compound & space group & case & theory & bulk modulus [GPa] & expt. \\
\hline
zinc-blende CdS & F-43m & - & PET-OMAD-S (machine-learned potential) & 60 & CdS (P63mc): bulk modulus 62 GPa \\
NaSbS$_2$ & #166 & - & DFT-PBE & 43 & - \\
YScMn$_2$O$_6$ & #164 & - & PET-OMat-S (machine-learned potential) & 162 & - \\
In$_6$N$_5$P & #156 & - & GFN1-xTB (tight binding) & 71 & - \\
antiperovskite Fe$_3$PdN & - & - & RPBE & 191 & - \\
InCuSc$_2$O$_4$ & #187 & - & MACE-MPA-0 (machine-learned potential) & 132 & - \\
ordered W$_{0.5}$Mo$_{0.5}$Ru$_3$ & #187 & - & MACE-MPA-0 (machine-learned potential) & 323 & - \\
alpha-Ga2O3 & R-3c & - & DFT (r2SCAN) & 235 & bulk modulus 220 GPa (powder, synchrotron X-ray diffraction in a diamond-anvil cell) \\
SnWS2Se2 & P3m1 & - & optB88-vdW & 40 & - \\
Ca$_3$SeTe$_2$ & #187 & - & DFT-PBE & 39 & - \\
NbTi3Si4 & Pmmm & - & DFT-PBEsol & 149 & - \\
InAl2Sb3 & P3m1 & - & DFT-PBE & 45 & - \\
Co$_3$Cu$_4$ & #166 & - & MEAM (force field) & 187 & - \\
Sc2YN3 & Immm & - & DFT-PBE & 181 & - \\
Ba$_2$TiPbO$_6$ & #225 & - & MACE-MPA-0 (machine-learned potential) & 131 & - \\
Fe$_3$Si & #221 & - & PET-OMat-S (machine-learned potential) & 185 & - \\
ordered In$_{0.5}$Al$_{0.5}$As$_{0.5}$P$_{0.5}$ & #31 & with the lattice vectors of InGaAsP & DFT-PBEsol & 71 & - \\
In4Se3S & P3m1 & - & r2SCAN+D3(BJ) & 29 & - \\
InAl$_2$P$_3$ & #156 & - & DFT-PBEsol & 79 & - \\
HfZrSi2S8 & P422 & - & PET-MAD-S 1.6 (machine-learned potential) & 106 & - \\
Mg$_2$CrWO$_8$ & #38 & - & CHGNet 0.3.0 (machine-learned potential) & 46 & - \\
Ta5Mo3 & R32 & - & PET-OMat-S (machine-learned potential) & 211 & - \\
Te & #221 & - & DFT (r2SCAN) & 55 & Te (P3121): bulk modulus 23 GPa (298 K) \\
Sc4InAlN6 & Cm & - & PET-OMAD-S (machine-learned potential) & 205 & - \\